TaWCN (space group P3m1) by DFT-r2SCAN => average volume per atom 10.7 A^3/atom
Na3CuF6 (space group Ia-3) by r2SCAN+U => average volume per atom 12.8 A^3/atom
RbNbSe2 (space group Pnma) by r2SCAN+rVV10 => average volume per atom 28.1 A^3/atom
Ba2Ge3Si (space group R32) by r2SCAN+rVV10 => average volume per atom 26.9 A^3/atom
Y3NbN4 (space group Cmmm) by DFT-r2SCAN => average volume per atom 13.3 A^3/atom
Cd4TeS3 (space group R3m) by r2SCAN+rVV10 => average volume per atom 27.2 A^3/atom
CsSc18Te21 (space group P-62m) by r2SCAN+rVV10 => average volume per atom 29.4 A^3/atom
Rb8AuMo8Sb7O48 (space group C2) by DFT-r2SCAN => average volume per atom 15.3 A^3/atom
MoTeSe (space group Pnnm) by r2SCAN+rVV10 => average volume per atom 23.2 A^3/atom
L12 LuPt3 (space group Pm-3m) by DFT-r2SCAN => average volume per atom 16.6 A^3/atom; vs observed: volume 16.33 Å³/atom (diffraction)
GdAg24AlRh6F48 (space group P1) by DFT-r2SCAN => average volume per atom 13.8 A^3/atom
ZnAl4As4Te (space group Cmc21) by DFT-r2SCAN => average volume per atom 23.9 A^3/atom
Y2Cu2O2(OH)SeS (space group R-3m) by r2SCAN+D4 => average volume per atom 14.8 A^3/atom
MgBeB8 (space group Pmn21) by DFT-r2SCAN => average volume per atom 8.8 A^3/atom
AuBiSb (space group P213) by DFT-r2SCAN => average volume per atom 26.8 A^3/atom
BTe (space group C2/m) by DFT-HSE06 => average volume per atom 23.5 A^3/atom
Y2AlN3 (space group C2/c) by DFT-r2SCAN => average volume per atom 13.2 A^3/atom
Ti2Fe4GeSi (space group P4/mmm) by DFT-r2SCAN => average volume per atom 11.5 A^3/atom
GeRuO3 (space group R-3), ISPIN = 1 by r2SCAN+U+rVV10 => average volume per atom 10.2 A^3/atom
V2W10N13 (space group P4/mbm) by DFT-r2SCAN => average volume per atom 11.0 A^3/atom
Sb4Te7 (space group R-3m) by r2SCAN+D4 => average volume per atom 32.6 A^3/atom
NaMo3Se3 (space group P63/m) by HSEsol => average volume per atom 20.6 A^3/atom
Sr3Po2Br2 (space group R-3m) by r2SCAN+rVV10 => average volume per atom 36.9 A^3/atom
Rb2SrPbF6 (space group P21/c) by r2SCAN+U => average volume per atom 20.5 A^3/atom
Bi2PtO4 (space group P4/ncc) by DFT-r2SCAN => average volume per atom 16.1 A^3/atom
tetragonal yttrium pyrogermanate by DFT-r2SCAN => average volume per atom 13.1 A^3/atom; vs observed: volume 13.02 Å³/atom (diffraction)
Mg2S2Cl3 (space group C2) by DFT-r2SCAN => average volume per atom 25.7 A^3/atom
Cs2NaYH6 (space group Fm-3m) by DFT-HSE06 => average volume per atom 20.0 A^3/atom
RaPd5 (space group P6/mmm) by DFT-PBEsol => average volume per atom 19.1 A^3/atom
CaCu2S2 (space group P-3m1) by r2SCAN+rVV10 => average volume per atom 16.9 A^3/atom
Lu2Te3 (space group C2/m) by r2SCAN+D4 => average volume per atom 33.1 A^3/atom
Ca8In2O11 (space group P-1) by DFT-r2SCAN => average volume per atom 13.9 A^3/atom